Ag$_8$Ga$_7$InS$_8$Te$_8$ [P1, no. 1] | HSEsol | ΔH$_f$ -0.47 eV atom⁻¹
Cu$_2$NTa$_3$ [P4$_1$32, no. 213] | r2SCAN | ΔH$_f$ -0.48 eV atom⁻¹
Al$_6$CoSn$_2$ [P-62m, no. 189] | r2SCAN | ΔH$_f$ -0.04 eV atom⁻¹
SrP3 [C2/m] | r2SCAN+rVV10 | ΔH$_f$ -0.80 eV atom⁻¹
Pd5Bi2 [C2/m] | r2SCAN+rVV10 | ΔH$_f$ -0.27 eV atom⁻¹
La$_4$PtTe$_3$ [Cmmm, no. 65] | HSE06 | ΔH$_f$ -1.66 eV atom⁻¹
M'-YTaO4 [P2/c] | r2SCAN | ΔH$_f$ -3.57 eV atom⁻¹ [measured: formation enthalpy -2067 kJ/mol (M' monoclinic, powder, 298 K, oxide melt solution calorimetry with literature oxide enthalpies)]
As$_4$Na$_4$SiSr$_2$ [Cmc2$_1$, no. 36] | HSE06 | ΔH$_f$ -0.76 eV atom⁻¹
In$_2$S$_2$Se [I4$_1$md, no. 109] | r2SCAN+rVV10 | ΔH$_f$ -0.67 eV atom⁻¹
B$_6$Ba$_2$O$_{13}$Zn$_2$ [P-1, no. 2] | r2SCAN+rVV10 | ΔH$_f$ -2.67 eV atom⁻¹
Cu$_4$Si$_4$Zr$_3$ [Immm, no. 71] | r2SCAN | ΔH$_f$ -0.62 eV atom⁻¹
Cu$_2$Ga$_3$Tb [P6/mmm, no. 191] | r2SCAN | ΔH$_f$ -0.44 eV atom⁻¹
Nd$_2$(C$_4$H$_4$O$_4$)$_2$(C$_2$O$_4$)·2H$_2$O [P-1, no. 2] | r2SCAN+rVV10 | ΔH$_f$ -1.26 eV atom⁻¹
CuGd$_2$RbSe$_4$ [Cmcm, no. 63] | r2SCAN+rVV10 | ΔH$_f$ -1.74 eV atom⁻¹
Ge$_2$KPt$_4$ [P4$_2$/mnm, no. 136] | r2SCAN+rVV10 | ΔH$_f$ -0.43 eV atom⁻¹
Hf$_3$Ni$_3$Sb$_4$ [I-43d, no. 220] | r2SCAN+rVV10 | ΔH$_f$ -0.63 eV atom⁻¹